formula	space group	case	measured	theory	remark	highest zone-center phonon frequency [cm⁻¹]
w-boron nitride	-	+2% isotropic strain within the (10$\bar{1}$0) plane	unstrained BN (hexagonal, P63/mmc): highest zone-centre phonon = 1370 cm⁻¹ (Lorentz oscillator parameters from literature infrared data)	revPBE+D3(BJ)	without LO-TO splitting	1110
TaWN	P3m1	-	-	GGA-PBEsol	without LO-TO splitting	530